[DFT (r2SCAN)] KV₂O₁₃I₃ (#46): enthalpy of formation = -1.26 eV/atom
[rVV10] Sb₂O₅ (#15): a = 12.947 Å, lattice constant b = 4.902 Å, c-axis length = 5.535 Å, ∠(a, c) = 103.66 degrees [lab value: a = 12.65, b = 4.78, c = 5.42 Å (powder, X-ray diffraction, on the paper's own axes)]
[r²SCAN+D4] Fe₂BP₃O₁₂ (#176): volume = 11.4 Å^3/atom [lab value: volume 11.52 Å³/atom (293 K, diffraction)]
[DFT-PBEsol] holmium orthoferrite (FeHoO₃): enthalpy of formation = -2.51 eV/atom [lab value: formation enthalpy -1389 kJ/mol (compiled experimental thermochemistry)]
[LAK] orthorhombic Ba₂SiO₄: a = 7.571 Å, lattice constant b = 5.860 Å, c-axis length = 10.341 Å [lab value: a = 7.507, b = 5.811, c = 10.22 Å (powder XRD, on the paper's own axes)]
[HSEsol] melilite-type ZnCa₂Si₂O₇ (remark: of the electrons alone, at long wavelengths): RI = 1.67, linear birefringence = 0.00793 [lab value: refractive index 1.67 (hardystonite, at 589 nm, in the basal plane)]
[DFT (r2SCAN)] Nb2CAs MAX phase (P63/mmc): volume = 14.4 Å^3/atom
[revPBE+D3] blythite (Mn₅Si₃O₁₂) (remark: D3 may have made this false): enthalpy of formation = -2.04 eV/atom